Computed values

GeHfN$_{2}$O (Cc, monoclinic), biaxially strained by -0.5% in the (001) plane by DFT-PBEsol → calculated band gap 3.42 eV
titanite-type CaGe$_{2}$O$_{5}$ (C2/c, monoclinic), P = 4 GPa by DFT-r2SCAN → volume 11.1 Å³/atom [measured: CaGe2O5 (P1) at ambient pressure: volume = 11.28 Å³/atom (diffraction)]